compound & space group & system & functional & remark & result & experiment \\
\hline
Al3As2Bi & P3m1 & - & PET-MAD-S 1.6 (machine-learned potential) & without LO-TO splitting & maximum zone-center phonon frequency (no LO-TO splitting) 362 cm^-1 & - \\
ordered VW0.5Mo0.5Si4 & Cmm2, orthorhombic & - & PET-OMAD-S (machine-learned potential) & without LO-TO splitting & maximum zone-center phonon frequency (no LO-TO splitting) 425 cm^-1 & - \\
Li6CTe & P-6m2, hexagonal & - & GGA-PBE & without LO-TO splitting & maximum zone-center phonon frequency (no LO-TO splitting) 533 cm^-1 & - \\
AsNbS4 & P-6m2, hexagonal & - & GGA-PBEsol & - & electronic density of states near the Fermi level (within about 0.2 eV) 0.664 states/eV per atom & - \\
ordered Sc0.25In0.5Ga0.25N & P3m1, trigonal & under biaxial strain of +2.4% in the (0001) plane, other dimensions fixed & GGA-PBE & - & mean nearest-neighbour distance 2.104 Å; distance from nitrogen to the closest atom in its first coordination shell 1.973 Å; largest N–ligand distance in the first coordination shell 2.234 Å & - \\
ordered Zr0.25Ti0.75N & Pm-3m, cubic & +2% uniaxial deformation along [001] & GGA-PBEsol & - & electronic density of states near the Fermi level (within about 0.2 eV) 0.420 states/eV per atom; energy relative to the unstrained structure 5.294 meV atom⁻¹; uniaxial tensile stress (negative in compression) 9.046 GPa & - \\
MoSTe & R3m, rhombohedral & (0001) biaxial strain, ε = -1.5% & PBE+rVV10L & - & energy relative to the unstrained structure 6.229 meV atom⁻¹; half-trace of the in-plane stress tensor (compression negative) -3.122 GPa & - \\
MoTe2 & - & 2D form, in-plane εxx = εyy = +3% & HSE & - & calculated bandgap energy 1.31 eV & - \\
Ga6TeSe2S3 & - & 2D form, uniaxial Δa/a0 = +0.8%, with a the shortest lattice vector & r²SCAN & doubtful & E_vac − E_CBM 3.99 eV & - \\
ScInO3 & C2/m, monoclinic & keeping the GaInO3 lattice & optB86b-vdW & - & calculated bandgap energy 3.41 eV & - \\
ordered Mo0.5W0.5S2 & C2/m, monoclinic & - & PBE+D3(BJ) & - & distance from sulfur to the closest atom in its first coordination shell 2.399 Å; largest S–ligand distance in the first coordination shell 2.406 Å & - \\
ordered InGa0.5Al0.5Se3 & R3, rhombohedral & - & MACE-MPA-0 (machine-learned potential) & - & softest optical mode frequency at q = 0 (negative if unstable) 38.90 cm^-1 & - \\
MnPd & R-3m & - & GGA-PBEsol & not the ground state & electronic density of states near the Fermi level (within about 0.2 eV) 0.738 states/eV per atom; mean carrier speed at the Fermi energy 4.785 10⁵ m/s; near-EF spin polarization -51.72 %; largest on-site spin moment 3.644 Bohr magnetons & MnPd (CuAuI type, P4/mmm): ordered moment = 4.4 μB (for Mn, 298 K, neutron diffraction) \\
CSi2 & P3m1 & - & BLYP & - & V/N 14.0 Å³ per atom & - \\
ZrSnSe2Te2 & - & 2D form, in-plane εxx = εyy = -1.5% & GGA-PBE & doubtful & electron work function 5.43 eV & - \\
ordered Cd0.8Mg0.2Te & R3m, rhombohedral & - & PET-MAD-S 1.6 (machine-learned potential) & - & modulus of rigidity (Hill average) 9.79 GPa; Hill Young's modulus EH 26.98 GPa; elastic stiffness constant C11 53.51 GPa; elastic stiffness constant C12 30.09 GPa; elastic stiffness constant C13 26.49 GPa; elastic stiffness constant C33 58.71 GPa & - \\
Li3SrGaTe4 & P-43m, cubic & - & GGA-PBE & - & B0 28 GPa & - \\
Al7As4Sb3 & R3m, rhombohedral & (0001) biaxial strain, ε = -3% & GGA-PBE & - & average electron effective mass 0.33 m0 & - \\
CdZn2Sn & F-43m, cubic & - & RPBE & - & formation energy from the elements 0.21 eV per atom & - \\
NbFeZn2 & P4/mmm & - & PET-OMat-S (machine-learned potential) & - & softest optical mode frequency at q = 0 (negative if unstable) 128.0 cm^-1 & - \\
MoSeTe & P-3m1, trigonal & under biaxial strain of +3% in the (0001) plane, other dimensions fixed & HSE06@PBE & - & calculated Eg (direct) 1.554 eV & - \\
Mg4Zn3O7 & R3m, rhombohedral & pressure: 2 GPa & PBEsol+D3 & - & average electron effective mass 0.30 m0 & - \\
Na4PtPdF12 & R-3m & - & GGA-PBE & - & average electron effective mass 2.63 m0 & - \\
Mo6GaAs & Pm-3, cubic & - & AM05 & - & electronic density of states near the Fermi level (within about 0.2 eV) 0.465 states/eV per atom & - \\
ordered Mg0.5Cd0.25Zn0.25O & P4mm, tetragonal & [110] axis strained by +1.6%, remaining dimensions unchanged & PBE0@PBE & - & calculated bandgap energy 2.78 eV & - \\
Na3PaF8 & I4/mmm, tetragonal & +2.4% uniaxial deformation along [001] & r²SCAN & - & mean transverse normal strain -0.394 % & - \\
ThSb2 & P4/nmm, tetragonal & - & PET-OMat-S (machine-learned potential) & - & modulus of rigidity (Hill average) 28.42 GPa; Hill Young's modulus EH 75.38 GPa; elastic stiffness constant C11 116.7 GPa; elastic stiffness constant C12 66.03 GPa; elastic stiffness constant C13 50.65 GPa; elastic stiffness constant C33 92.30 GPa & - \\
Ti4CoAl7 & Pmmm & - & GGA-PBEsol & not the ground state & electronic density of states near the Fermi level (within about 0.4 eV) 0.684 states/eV per atom; near-EF spin polarization -7.13 %; largest on-site spin moment 0.762 Bohr magnetons & - \\
CaSc2Sn2 & P4mm & - & PET-OMAD-S (machine-learned potential) & without LO-TO splitting & maximum zone-center phonon frequency (no LO-TO splitting) 250 cm^-1 & - \\
ZnTaO3 & Pm-3m & - & GGA-PBEsol & - & electronic density of states near the Fermi level (within about 0.2 eV) 0.347 states/eV per atom & - \\
4H-Ag & - & +1.5% uniaxial deformation along [1-100] & MACE-MPA-0 (machine-learned potential) & - & V/N 18.1 Å³ per atom & unstrained Ag (P63/mmc): volume = 18.04 Å³/atom (diffraction) \\
ScAlO3 & R32, rhombohedral & under biaxial strain of +2% in the (0001) plane, other dimensions fixed & GGA-PBE & - & mean nearest-neighbour distance 2.001 Å; distance from oxygen to the closest atom in its first coordination shell 1.959 Å; largest O–ligand distance in the first coordination shell 2.059 Å & - \\